Computed values

optPBE-vdW run on AlAg2F5 (Immm, orthorhombic) finished: volume = 13.6 Å³/atom
WC run on SnIn2AgAu2 (P-4m2, tetragonal), under biaxial strain of -0.75% in the (001) plane finished: density of states within about 0.2 eV of the Fermi level = 0.330 states/eV per atom
BEEF-vdW run on InZn2PdBa (Imm2, orthorhombic), P = 2 GPa finished: volume = 23.9 Å³/atom
PBEsol run on Cd5SSe2Te2 (R3m, rhombohedral) (remark: without LO-TO splitting) finished: top optical phonon = 204 cm-1
r²SCAN run on H4NF (P-43m, cubic), under +3% shear between [110] and [001] finished: energy relative to the unstrained cell = 0.353 meV/atom, shear stress = 0.653 GPa
r²SCAN run on Hg4Cd2Se5S (Cm, monoclinic) finished: highest zone-centre vibration of the computed cell = 262.7 cm⁻¹, energy of mixing from CdHg2S3 and CdHg2Se3 in the Cmc21 structure = -0.623 meV/atom
r²SCAN run on Mg3Hg2S4Se (R3m, rhombohedral) finished: volume = 24.7 Å³/atom
SOGGA run on SnTaZrSe6 (P3m1, trigonal) finished: density of states within about 0.2 eV of the Fermi level = 0.303 states/eV per atom
SCAN0 run on HgMgS2 (I-42d, tetragonal) finished: theoretical band gap = 3.08 eV
rVV10 run on GaCl (Cmcm, orthorhombic), uniaxially strained by +0.8% along [001] finished: volume = 25.8 Å³/atom
PBEsol run on Cd3BeSe2Te2 (Pmm2, orthorhombic), in the BeMg3Se2Te2 lattice (remark: without LO-TO splitting) finished: top optical phonon = 451 cm-1
TASK run on MnHgSeTe (P3m1) (remark: not the ground state) finished: largest spin moment on one atom = 4.578 μB
r²SCAN+D3(BJ) run on NaScBi2O6 (R3), -3% biaxial strain in the (0001) plane finished: volume = 13.5 Å³/atom
MACE-MPA-0 (machine-learned potential) run on Al2NaS3I (Cm, monoclinic) finished: volume = 26.9 Å³/atom
AM05 run on epsilon-Fe2N-type V2C finished: lowest optical phonon at the zone centre (negative if imaginary) = 189.1 cm⁻¹
PET-OMat-S (machine-learned potential) run on Ba2TlRbBr6 (R3, rhombohedral) (remark: without LO-TO splitting) finished: top optical phonon = 125 cm-1
PBEsol run on CdTlPCl6 (P312, trigonal) finished: energy of formation = -0.85 eV/atom
PET-OMAD-S (machine-learned potential) run on MoN (P6_3/mmc, hexagonal) finished: volume = 9.8 Å³/atom; vs experiment: MoN (P63mc): volume = 10.01 Å³/atom (diffraction)
LDA run on γ''-Ni3Nb, uniaxially strained by +2% along [001] finished: volume = 11.8 Å³/atom; vs experiment: unstrained Ni3Nb (I4/mmm): volume = 12.14 Å³/atom (diffraction)
rev-vdW-DF2 run on Tl2MgO2 (R-3m, rhombohedral) finished: mean electron mass = 0.35 m_e
r²SCAN+rVV10 run on Co4Zr3Ge4 (Immm, orthorhombic), biaxially strained by -2.4% in the (001) plane, cell otherwise fixed finished: density of states within about 0.4 eV of the Fermi level = 0.624 states/eV per atom, energy relative to the unstrained cell = 23.85 meV/atom, mean in-plane stress, positive in tension = -11.62 GPa
PBEsol run on Ti2Nb3 (R-3m) finished: volume = 17.1 Å³/atom
LDA run on SnCuAuPd (P-1, triclinic) finished: density of states within about 0.4 eV of the Fermi level = 0.423 states/eV per atom
PBEsol run on In2Zn2MgO6 (R3m, rhombohedral), under biaxial strain of -2% in the (11-20) plane finished: lowest optical phonon at the zone centre (negative if imaginary) = 53.25 cm⁻¹